| Crystal | Symmetry | System | Method | Average volume per atom [Å³ per atom] | experimental value |
|---|---|---|---|---|---|
| C15H10O2 | P-1 | - | HSE06+D3(BJ) | 9.4 | volume = 9.78 Å³/atom (296 K, diffraction) |
| Y2Si2S7 | C2/m, #12 | - | GGA-PBEsol | 23.7 | - |
| V6WNb | P4/mmm, #123 | - | GGA-PBEsol | 13.9 | - |
| SrCuSe2 | Cmcm, #63 | biaxially strained by +2.4% in the (001) plane | r²SCAN | 27.2 | - |
| MgNi2Ga | Fm-3m, #225 | - | MS1 | 12.4 | - |
| L12 Ni3Fe | Pm-3m | - | GGA-PBEsol | 10.6 | volume = 11.14 Å³/atom (diffraction) |
| Pt2In3 | P-3m1 | - | PET-OMAD-S (machine-learned potential) | 19.8 | - |
| Ce2GeBr2 | P-3m1 | - | r2SCAN+D3(BJ) | 31.2 | - |
| CoV | Pm-3m, #221 | uniaxially strained by +0.5% along [110] | CHGNet 0.3.0 (machine-learned potential) | 12.1 | - |
| Fe3Rh4Si | I4/mmm, #139 | - | HSE | 13.1 | - |
| Na2MoF6 | P-31m, #162 | biaxially strained by +1.5% in the (10-10) plane | r²SCAN | 13.4 | - |
| RuCo2NiAl2 | P3m1, #156 | under 5 GPa | GGA-PBEsol | 11.4 | - |